According to WC, rock-salt GeSe in Fm-3m has an E_f of -0.3 eV/atom. Measurements on GeSe (Pnma) find a formation enthalpy of -0.261 eV/atom (298.15 K, fluorine combustion calorimetry).
At the DFT (PBE) level, ramsdellite manganese dioxide shows a V/N of 10 Å³/atom. Measurements on it find a volume of 9.85 Å³/atom (diffraction).
At the PBE+SOC level, tantalum cadmium selenide (TaCdSe2) in P-6m2 shows a DOS near EF (about ±0.2 eV) of 0.600 states/eV per atom and a mean Fermi velocity ⟨vF⟩ of 4.069 10⁵ m/s.
According to SevenNet-0 (machine-learned potential), CoPt2RuSi4 in Pm has a lowest q = 0 optical phonon frequency ν_opt (minus sign if imaginary) of 61.47 cm-1.
According to EAM (force field), Ti2AgCu in P4mm (remark: doubtful: it relaxed to a cell whose proportions differ from the given one's by over 8%) has a K0 of 97 GPa.
At the PET-OMAD-S (machine-learned potential) level, yttrium gallium scandium nitride (YGaScN3) in Cm (remark: without LO-TO splitting) shows a highest optical phonon frequency at Γ of 647 cm-1.
According to DFT (PBE), L21 LuCu2In (under 10 GPa) (remark: without LO-TO splitting) has a highest optical phonon frequency at Γ of 182 cm-1.
According to DFT (PBEsol), KSrCO3F in P-6m2 (-0.75% uniaxial strain along [0001]) (remark: doubtful) has a hole conductivity effective mass (directional harmonic mean) of 1.808 m0.
At the PET-OMAD-S (machine-learned potential) level, GaB4As5 in Cm shows a θD from elastic constants of 528.4 K.
At the DFT (PBEsol) level, AgAlTe2 in Pm shows an E_f of 0.0 eV/atom.
According to r2SCAN+D3(BJ), SiSe2 in Ibam has a theoretical lowest direct bandgap of 2.293 eV.
At the DFT (PBEsol) level, VSi5C6 in P-4m2 shows a DOS near EF (about ±0.4 eV) of 0.197 states/eV per atom.
According to HSE06@PBE, γ-silicon nitride in Fd-3m (under biaxial strain of +1.5% in the (001) plane) has a theoretical band gap of 4.4 eV. When unstrained Si3N4 (cubic spinel, Fd-3m) is measured, the band gap is 4.8 eV (powder, soft X-ray absorption and emission spectroscopy).
According to DFT-LDA, platinum gold germanide (PtAuGe2) in Pnnm (remark: doubtful: it includes the strain energy of another functional's geometry) has an E_f of -0.2 eV/atom.
At the DFT (r2SCAN) level, Si2GeSn in P3m1 (+1.5% uniaxial strain along [0001], other dimensions held) shows an average nearest-neighbor distance of 2.485 Å, a minimum first-shell distance around Ge of 2.469 Å and a longest center-to-vertex distance in the Ge coordination polyhedron of 2.573 Å.
At the DFT (PBE) level, B2 AuZn in Pm-3m shows a V/N of 16 Å³/atom. In the lab, it shows a volume of 16.23 Å³/atom (diffraction).